First-principles data

When BaGa2Si2O8 (space group C2/c) is calculated with B3LYP, the static k value is 8. When BaGa2Si2O8 (phase not stated) is measured, the static permittivity is 7.6 (ceramic, at microwave frequency).

When β-lithium gallium oxide is calculated with DFT-PBE, the calculated band gap is 3.2 eV. In the lab, it shows a band gap of 5.6 eV (powder, optical band gap).

We ran DFT-PBEsol on Ba4Ga4SnSe12 (space group P-421c) and found that its mean atomic volume is 28 Å^3/atom. Experimentally, it has a volume of 28.69 Å³/atom (153 K, diffraction).

When beta-iron monoboride is calculated with DFT-r2SCAN, the mean atomic volume is 8 Å^3/atom. Experimentally, it has a volume of 8.23 Å³/atom (300 K, diffraction).

We ran r2SCAN+U on NiTa2O6 (space group P42/mnm) (remark: in its own antiferromagnetic order) and found that its magnetization M is 0.0 Bohr magnetons per atom.

When 1T-zirconium diselenide is calculated with r2SCAN+D4, the NAC-corrected ω_max at Γ is 263 cm⁻¹.

We ran DFT-HSE06 on CsYTe3O8 (space group R-3, No. 148) and found that its mean atomic volume is 17 Å^3/atom. When it is measured, the volume is 17.48 Å³/atom (298 K, diffraction).

When MnSn2 (space group I4/mcm) is calculated with PBE+D3, the cell length a is 6.546 angstrom and the c lattice constant is 5.346 angstrom. In experiments on it, a = 6.659, c = 5.447 Å (C16).

We ran HSEsol on nickel orthotellurate (space group R3, No. 146) and found that its formation energy is -1.4 eV/atom. Experiment gives it a formation enthalpy of -1265 kJ/mol (powder, 298 K, transpiration vapour pressure).

When cubic boron arsenide (space group F-43m, No. 216) is calculated with rVV10, the mean atomic volume is 14 Å^3/atom. In experiments on BAs (F-43m), the volume is 13.63 Å³/atom (diffraction).

When cubic Sc2O3 (space group Ia-3) (on the r2SCAN structure) is calculated with DFT-HSE06, the calculated band gap is 5.7 eV. As measured, it has a band gap of 6.3 eV (bixbyite).

We ran revPBE+D3 on paraelectric SbSI (space group Pnma) and found that its mean atomic volume is 28 Å^3/atom. As measured, SbSI (Pnma) has a volume of 29.49 Å³/atom (diffraction).